compound	space group	system	method	remark	result	experimental value
ScInAlN3	P3m1	at 8 GPa	LDA	-	volume 10 Å³ per atom	-
Na2SnTeO6	R3	uniaxial strain ∥ [0001]: +2%	GGA-PBEsol	-	volume 13 Å³ per atom	unstrained Na2SnTeO6 (P21/c): volume = 11.35 Å³/atom (diffraction)
dimagnesium silicate	P-3m1	+3% biaxial strain parallel to (0001)	TASK	-	calculated smallest direct gap 7.209 eV	unstrained Mg2SiO4 (forsterite, Pnma): band gap = 8.8 eV
Sc4Cu3Ag	Im-3m	-	GGA-PBEsol	-	volume 17 Å³ per atom	-
BaPdAlGa	R3m	-	GGA-PBEsol	-	resistivity times mean free path, ρλ (in the basal plane) 14.47 10⁻¹⁶ Ω m²; Poisson's ratio (Hill average) 0.319; longitudinal speed of sound in a polycrystal 3.912 km/s; transverse speed of sound in a polycrystal 2.017 km/s; elastic Debye temperature 231.1 K	-
B8 beryllium telluride	-	-	MGGAC	-	density of states within about 0.2 eV of the Fermi level 0.086 states/eV per atom	-
CoZnSb	F-43m	-	GGA-PBEsol	without LO-TO splitting	top optical phonon 227 cm⁻¹	-
Y2Ru3Cu	R-3m	-	LDA	-	volume 16 Å³ per atom	-
pyrochlore-type scandium pyrosilicate	-	(111)-plane biaxial strain: -3%, cell clamped out of plane	HSE	-	calculated smallest direct gap 5.877 eV	-
Hf3ZrSn2	P-4m2	-	GGA-PBEsol	without LO-TO splitting	top optical phonon 230 cm⁻¹	-
HgCd4S2Se3	R3m	-	GGA-PBEsol	-	volume 27 Å³ per atom	-
wurtzite AlN	P63mc	+2.25% shear strain between [0001] and [1-100]	MS1	-	energy relative to the unstrained cell 1.981 meV/atom; shear stress 2.713 GPa	-